DFT-PBEsol run on La2B (space group R-3m) finished: density of electronic states g(E) within roughly 0.2 eV on either side of the Fermi level = 1.063 states/eV per atom, average Fermi velocity = 3.292 10⁵ m/s
rev-vdW-DF2 run on AgGaZn₅ (space group P4/mmm) (remark: doubtful: it includes the strain energy of another functional's geometry) finished: enthalpy of formation = 0.08 eV atom⁻¹
DFT (LDA) run on BaGa₅ (space group P6/mmm) finished: density of electronic states g(E) within roughly 0.2 eV on either side of the Fermi level = 0.464 states/eV per atom
DFT-PBEsol run on LaAgPdAu (space group Pmmm) finished: enthalpy of formation = -0.42 eV atom⁻¹
r2SCAN-L run on Mo₅Al (space group Cmmm) finished: density of electronic states g(E) within roughly 0.2 eV on either side of the Fermi level = 0.961 states/eV per atom
r2SCAN+SOC run on Ga₂Al₃P₂Sb₃ (space group R3m), at 1.5 GPa finished: atomic volume = 24.9 A^3/atom
rVV10 run on Pt₃NbSe₂Te₆ (space group P3m1) finished: enthalpy of formation = -0.11 eV atom⁻¹
DFT-PBEsol run on TaNbMo₈ (space group Cmmm) (remark: doubtful: it relaxed to a cell whose proportions differ from the given one's by over 8%) finished: density of electronic states g(E) within roughly 0.4 eV on either side of the Fermi level = 0.524 states/eV per atom, largest normal-mode wavenumber at the simulation cell's Brillouin-zone center = 268.1 cm⁻¹, excess enthalpy over a mechanical mixture of I4/mmm TaMo₄ and I4/mmm NbMo₄ = 0.474 meV/atom
MACE-MPA-0 (machine-learned potential) run on SrMg₂H₆ (space group P4/mmm) (remark: without LO-TO splitting) finished: maximum zone-center phonon frequency (no LO-TO splitting) = 1782 cm⁻¹
HISS+SOC run on Hf₂ZrPbSe₈ (space group P3m1) finished: calculated band gap E_g = 0.42 eV
non-SCC DFTB (tight binding) run on coesite (silica) (space group C2/c), -0.5% biaxial strain in the (010) plane finished: atomic volume = 10.9 A^3/atom [lab value: unstrained SiO2 (C2/c): volume = 11.39 Å³/atom (diffraction)]
RS-DDH run on Mg2SnO4 (space group Cmc21), at 5 GPa finished: calculated direct band gap = 5.737 eV